First-principles data

AM05 gives SnLa3O (space group Pm-3m, No. 221) an average volume per atom of 25 Å3/atom.
HSE gives AlCuMg2Se4 (space group I-42m, No. 121) (under biaxial strain of +1.5% in the (100) plane) an average volume per atom of 24 Å3/atom.
GGA-PBEsol predicts that CuKCs2F6 (space group Fm-3m, No. 225) has an average volume per atom of 18 Å3/atom.
DFT-LDA predicts that InB3N4 (space group Pm, No. 6) has an average volume per atom of 8 Å3/atom.
HSE gives SnMg2S3O (space group Cm, No. 8) an average volume per atom of 21 Å3/atom.
r²SCAN+SOC gives Au3PdTa2 (space group P4mm, No. 99) an average volume per atom of 17 Å3/atom.
PET-OMat-S (machine-learned potential) gives copper(I) selenide (space group P4_32_12, No. 96) an average volume per atom of 17 Å3/atom. Experimentally, Cu2Se (F-43m) has a volume of 16.60 Å³/atom (diffraction).
PET-OMat-S (machine-learned potential) gives Al2GaB2N5 (space group R3m, No. 160) (under biaxial strain of -2.25% in the (0001) plane) an average volume per atom of 9 Å3/atom.
DFT-LDA predicts that Al3BP3Sb (space group P3m1, No. 156) has an average volume per atom of 20 Å3/atom.
revTPSS gives CaSrICl3 (space group R3m) (remark: doubtful: it relaxed to a cell whose proportions differ from the given one's by over 8%) an average volume per atom of 34 Å3/atom.
r²SCAN predicts that Cs2MoOF5 (space group I4mm) has an average volume per atom of 21 Å3/atom.
DFT-LDA gives Bi4SOSe2Cl4 (space group Cm, No. 8) an average volume per atom of 25 Å3/atom.
r²SCAN predicts that Ga4InAgS4Se4 (space group P-42m, No. 111) has an average volume per atom of 24 Å3/atom.
HSE gives FeAl (space group Imma) (at 6 GPa) (remark: doubtful: the cells may differ in a second way, such as a distortion that only some of them made, so their differences needn't come from the stated change) an average volume per atom of 13 Å3/atom. Experimentally, FeAl (Pm-3m) at ambient pressure has a volume of 12.32 Å³/atom (diffraction).
HSE gives Ti6CN5 (space group R32, No. 155) (remark: doubtful) an average volume per atom of 10 Å3/atom.
GGA-PBEsol predicts that AlIrMo3Nb3 (space group R3, No. 146) has an average volume per atom of 16 Å3/atom.
DFT-LDA gives Al2GaSb3 (space group P3m1, No. 156) (6 GPa) an average volume per atom of 26 Å3/atom.
optB88-vdW gives SnCuPd2 (space group Fmmm, No. 69) an average volume per atom of 16 Å3/atom.
GGA-PBEsol gives W3TaHf4Si4 (space group I-42m, No. 121) (under biaxial strain of -2.25% in the (001) plane) an average volume per atom of 16 Å3/atom.
PET-OMat-S+D3(BJ) (machine-learned potential) predicts that AgK2Sb (space group Cmcm, No. 63) has an average volume per atom of 33 Å3/atom. In experiments on AgK2Sb (C2221), the volume is 33.97 Å³/atom (diffraction).
rVV10 predicts that NaCaSCl (space group R3m, No. 160) has an average volume per atom of 24 Å3/atom.
HSE predicts that In3AlCd2Y6 (space group I4mm, No. 107) has an average volume per atom of 26 Å3/atom.
r²SCAN predicts that SnGa4Sb2Te (space group I-42m, No. 121) has an average volume per atom of 29 Å3/atom.
HSEsol predicts that WMoSiGe3 (space group Cm) has an average volume per atom of 14 Å3/atom.